optPBE-vdW gives Sc3CAs in Cmcm a density of states within about 0.4 eV of the Fermi energy of 0.748 states/eV per atom.
DFT-r2SCAN predicts that Mg4NiAu2(10-10) surface in R-3m, rhombohedral (slab thickness = 5.2 Å) has an E_vac − EF of 3.8 eV.
MACE-MPA-0 (machine-learned potential) gives the V(K) (q = 0) defect (4-fold site) in K3TcC4N4O2 in P-1, triclinic (28-atom cell, chemical potentials of the pure elements) a formation enthalpy of 3.4 eV.
DFT-r2SCAN predicts that the Al(Ga) defect in Co7Ga in Fm-3m, cubic (on 1 of 4 sublattice sites) has a density of states within about 0.4 eV of the Fermi energy of 0.762 states/eV per atom, a spin polarisation near the Fermi level of -63.83 %, a total spin magnetic moment of the cell of 47.47 μB and a maximum local spin moment of 1.917 μB.
WC gives Ti3Co2Al3 in P-62m, hexagonal a density of states within about 0.2 eV of the Fermi energy of 0.496 states/eV per atom.
r2SCAN+rVV10 predicts that V2TiMoO8(100) surface in Cmm2, orthorhombic (slab thickness = 9.7 Å) (remark: doubtful) has a surface energy σ of 1.1 J/m².
SevenNet-l3i5 (machine-learned potential) predicts that the P(i) (q = 0) defect in In2AlPAs2 in P-3m1, trigonal (24-atom cell, chemical potentials of the pure elements) has a formation enthalpy of 0.6 eV.
DFT-PBEsol gives Sc2Ga3AlN6(010) surface in Cmmm, orthorhombic (slab thickness = 19.2 Å) a surface energy σ of 0.9 J/m².
DFT-r2SCAN gives ordered Sb2Se0.5Te2.5(010) surface in Imm2, orthorhombic (slab thickness = 12.3 Å) (remark: doubtful: the gap is so narrow that the bands may be crossed or inverted) a calculated minimum vertical band gap of 0.155 eV.
DFT-r2SCAN predicts that the In(Cr) (q = 0) defect in CrPd6In in P4/mmm, tetragonal (32-atom supercell) has a density of states within about 0.4 eV of the Fermi energy of 0.850 states/eV per atom, a spin polarisation near the Fermi level of 9.27 %, a total spin magnetic moment of the cell of 3.174 μB and a maximum local spin moment of 3.508 μB.
HISS gives ordered Mg0.4Cd0.6S0.8Te0.2(11-20) surface in R3m, rhombohedral (slab thickness = 6.3 Å) a calculated energy band gap of 3.0 eV.
DFT-r2SCAN gives ordered Cd0.4Zn0.6Se0.2S0.2Te0.6 in Cm, monoclinic a volume of 28 Å³/atom.
DFT-r2SCAN predicts that a (100)-cut slab of ZrTiAg (thickness ≈ 9 Å, Li substituted for the outermost Ag) (remark: doubtful) has an E_vac − EF of 3.2 eV.
rev-vdW-DF2 predicts that YMnCo4 in F-43m, cubic has a density of states within about 0.4 eV of the Fermi energy of 1.117 states/eV per atom, a spin polarisation near the Fermi level of -62.06 % and a maximum local spin moment of 3.623 μB.
optB88-vdW predicts that ZrNbAl4 in F-43m, cubic has a density of states within about 0.4 eV of the Fermi energy of 0.424 states/eV per atom.
vdW-DF-cx predicts that Ba2VO4 in P21/c, monoclinic has a maximum local spin moment of 0.820 μB.
DFT-HSE06 predicts that TaPt2Si3(110) surface in Pmc21, orthorhombic (slab thickness = 10.0 Å) has an E_vac − EF of 4.9 eV.
DFT-PBEsol gives the (010) surface of La6Te3SeS2 in C2/m (19.3 Å film) a density of states within about 0.2 eV of the Fermi energy of 0.595 states/eV per atom.
As measured, undoped Y4AlSiNO8 (P21/c) has a band gap of 4.56 eV (powder, 295 K, diffuse reflectance). mBJ predicts that the C(N) defect in Y4AlSiNO8 in P21/c, monoclinic (on 1 of 4 sublattice sites) has a calculated max. energy gap near EF of 3.015 eV and a calculated electronic gap between occupied and empty levels of 3.015 eV.
DFT-HSE06 predicts that the (100) surface of HfZrCN in I-4m2 (4.6 Å film) (remark: doubtful: it includes the strain energy of another functional's geometry) has a surface energy σ of 1.8 J/m².
r2SCAN+rVV10 gives the Fe(Mn) defect in Mg3MnO4 in Cmmm, orthorhombic (on 1 of 8 sublattice sites) a total spin magnetic moment of the cell of 1 μB and a maximum local spin moment of 4.334 μB.
HISS gives the (100) surface of CaPbO3 in Pnma (8.9 Å film) (remark: doubtful: it includes the strain energy of another functional's geometry) a surface energy σ of 1.1 J/m².
DFT-r2SCAN gives Hf2Mo3Si4(100) surface in P21/c, monoclinic (slab thickness = 12.5 Å) a density of states within about 0.2 eV of the Fermi energy of 0.558 states/eV per atom.
DFT-HSE06 gives the (110) surface of RuB in I41md (4.0 Å film) a calculated energy band gap of 0.2 eV.
DFT-r2SCAN predicts that ordered Hf0.5Zr2.5C2(100) surface in C2/m, monoclinic (slab thickness = 6.9 Å) has a surface energy σ of 1.5 J/m².
DFT-HSE06 predicts that Co3Zn(11-20) surface in R-3m, rhombohedral (slab thickness = 5.0 Å) has a total magnetic moment per atom of 1.5 μB/atom.
DFT-r2SCAN gives the V(Ru) (q = 0) defect (next to 3 Mo, 5 Ru and 4 W) in W3Mo3Ru7 in R3m, rhombohedral (52-atom supercell) an average outward movement of the atoms coordinating the defect site of -0.082 Å and a maximum host-atom displacement of 0.449 Å.
DFT-r2SCAN predicts that SrScCuTe3(110) surface in Cmcm, orthorhombic (slab thickness = 4.0 Å) has a calculated energy band gap of 1.0 eV.
DFT-r2SCAN predicts that AuAl7 in Fm-3m, cubic (remark: doubtful) has a density of states within about 0.4 eV of the Fermi energy of 0.336 states/eV per atom.
DFT-r2SCAN predicts that the Mg(Mo) defect in zinc molybdate in P2/c, monoclinic (on 1 of 4 sublattice sites) has an a-axis length of 4.620 Å, a lattice parameter b of 5.747 Å, a c lattice constant of 5.011 Å, a mean dopant–neighbour distance over the 4 closest atoms of 2.045 Å and a volumetric strain based on volume per atom of 1.756 %.
DFT-PBEsol gives Y2ZnIn(110) surface in Fm-3m, cubic (slab thickness = 10.3 Å) a surface energy σ of 1.1 J/m².
DFT-PBEsol predicts that the In(Sc) (q = 0) defect in Sc2HfInC in P4/mmm, tetragonal (30-atom supercell) has a density of states within about 0.4 eV of the Fermi energy of 0.409 states/eV per atom.